Simulation summary

compound; symmetry; case; method; remark; result; measured
HfNbN; P4/nmm; -; GGA-PBEsol; -; room-temperature resistivity 24.5 μΩ cm; -
trigonal C1 N1 Nb1 Ti1; P3m1; -; GGA-PBEsol; -; room-temperature resistivity 70.7 μΩ cm; -
Ag2InSn; P4/mmm; -; GGA-PBEsol; -; lowest Γ-point phonon frequency excluding acoustic modes (imaginary reported as negative) 57.06 1/cm; -
tetragonal Pt1 Ta2 W1; P4/mmm; -; PET-OMat-S (machine-learned potential); -; volume per atom 17.0 Å^3/atom; -
cubic B3 In1 N4; P-43m; biaxially strained by +0.75% in the (001) plane; r2SCAN meta-GGA; -; "hole conductivity effective mass (directional harmonic mean) 0.912 mₑ; energy relative to the unstrained structure 1.261 meV atom⁻¹; half-trace of the in-plane stress tensor (compression negative) 3.697 GPa"; -
argutite (GeO2); -; biaxially strained by -3.6% in the (001) plane; GGA-PBEsol; -; volume per atom 9.0 Å^3/atom; unstrained GeO2 (P42/mnm): volume 9.23 Å³/atom (diffraction)
TiMoN2; Imm2; -0.8% biaxial strain in the (001) plane; r2SCAN meta-GGA; doubtful: the gap is so narrow that the bands may be crossed or inverted; computed lowest direct band-gap energy E_dir 0.082 eV; -
rhombohedral AlF3; -; at p = 2.5 GPa; GGA-PBEsol; -; volume per atom 10.4 Å^3/atom; AlF3 (R-3c) at ambient pressure: volume 10.90 Å³/atom (diffraction)
rhombohedral Ga2 Li3; R-3m; -; GGA-PBEsol; -; "stiffness matrix element C33 94.01 GPa; stiffness matrix element C44 31.39 GPa; isotropic Poisson ratio (VRH) 0.160; longitudinal wave speed cL in a polycrystal 4.978 km s⁻¹; transverse elastic wave velocity in the polycrystal 3.167 km s⁻¹; Debye temperature ΘD from the average sound velocity 423.8 K"; -
Ag; Fm-3m; -0.75% biaxial strain in the (001) plane; GGA-PBEsol; doubtful: the k-mesh, or the interpolation on it, may be too coarse; volume per atom 16.6 Å^3/atom; unstrained Ag (Fm-3m): volume 16.87 Å³/atom (diffraction)
fluorite-type PbF2; -; -; GGA-PBE; -; volume per atom 18.0 Å^3/atom; volume 18.02 Å³/atom (diffraction)
cubic B1 Pb1 Ti3; Pm-3m; in the Sc3BPb lattice; r2SCAN meta-GGA; -; "DOS within ~0.2 eV of EF 0.795 states/eV per atom; spin polarisation of the electronic states near the Fermi level 46.31 %; maximum atom-resolved spin moment 0.759 μB"; -
Ga3PBi2; I-4m2; -; GGA-PBEsol; doubtful; DOS within ~0.2 eV of EF 0.093 states/eV per atom; -
KHgAs; P63/mmc; -; DFT-LDA; -; volume per atom 27.6 Å^3/atom; volume 29.24 Å³/atom (diffraction)
rhombohedral C1 Ca1 N2; R-3m; biaxially strained by +0.8% in the (0001) plane; PET-OMAD-S (machine-learned potential); -; "energy relative to the unstrained structure 0.617 meV atom⁻¹; half-trace of the in-plane stress tensor (compression negative) 0.846 GPa"; -
alpha-Li2O; -; at p = 9 GPa; DFT-LDA; -; computed lowest direct band-gap energy E_dir 6.151 eV; -
cubic S1 Sr1; Fm-3m; in the BaS lattice; GW (G0W0@PBE); -; computed VBM–CBM gap 4.24 eV; unstrained S1 Sr1 (face-centred cubic, Fm-3m): band gap 4.3 eV
trigonal Cu2 Sb2 Sr1; P-3m1; -; GGA-PBEsol; -; "DOS within ~0.2 eV of EF 0.437 states/eV per atom; unscreened plasma energy averaged over polarisation directions 4.035 eV; bare in-plane plasma frequency ωp,ab 4.150 eV; c-axis Drude plasma frequency 3.797 eV; ρ0λ averaged over transport directions 18.50 10⁻¹⁶ Ω m²; product of resistivity and electron mean free path in the ab plane 17.23 10⁻¹⁶ Ω m²"; -
tetragonal Mg1 O3 Zn2; I4/mmm; ε_[001] = -1.5%, uniaxial; DFT-LDA; doubtful; hole conductivity effective mass (directional harmonic mean) 1.075 mₑ; -
CuAu-ordered GaAlN2; -; -; DFT-LDA; -; volume per atom 10.7 Å^3/atom; -
trigonal Al1 In1 P3 Ti1; P3m1; -; PET-OMat-S (machine-learned potential); -; lowest Γ-point phonon frequency excluding acoustic modes (imaginary reported as negative) 46.93 1/cm; -
GeSi3; P3m1; -1.5% uniaxial strain along [0001], other dimensions held; r2SCAN meta-GGA; -; conduction-band effective mass 0.27 mₑ; -
rutile MgF2; -; +2% [001] uniaxial strain, lateral dimensions fixed; PBE+D3(BJ); -; computed VBM–CBM gap 6.84 eV; unstrained MgF2 (P42/mnm): band gap 12.2 eV
2H-MoSSe; P63mc; +2% biaxial strain in the (0001) plane; rev-vdW-DF2; -; volume per atom 19.7 Å^3/atom; -